LAK run on GaAlO3 [R3, no. 146], +3% biaxial strain in the (0001) plane, other dimensions held finished: calculated lowest direct bandgap = 4.400 eV [experiment: GaAlO3 (alloy, R-3c): band gap 6.45 eV (film, XPS energy-loss onset)]
GFN1-xTB (tight binding) run on rutile TiO2 [P42/mnm], +1.5% biaxial strain in the (001) plane finished: calculated lowest direct bandgap = 1.528 eV [experiment: unstrained TiO2 (rutile, P42/mnm): smallest direct gap 3.2 eV]
HSE06@PBE run on ordered InGa0.5Al0.5O3 [P-6m2, no. 187], -1.5% biaxial strain in the (0001) plane finished: calculated lowest direct bandgap = 3.946 eV
PBE0@PBE run on SrAl2HfO6 [P4/mmm, no. 123], at 1.5 GPa finished: calculated lowest direct bandgap = 5.325 eV
HSE06@PBE run on K2Na2OI2 [I4/mmm] finished: calculated lowest direct bandgap = 2.985 eV
GW (G₀W₀@PBE) run on rhombohedral GeTe, +3% biaxial strain in the (0001) plane, other dimensions held finished: calculated lowest direct bandgap = 0.765 eV
GW (G₀W₀@PBE) run on Ruddlesden-Popper Sr2TiO4 [I4/mmm, no. 139], at 8 GPa finished: calculated lowest direct bandgap = 4.062 eV
HSE06 hybrid DFT run on K5AgSe3 [P-62m, no. 189] finished: calculated lowest direct bandgap = 1.991 eV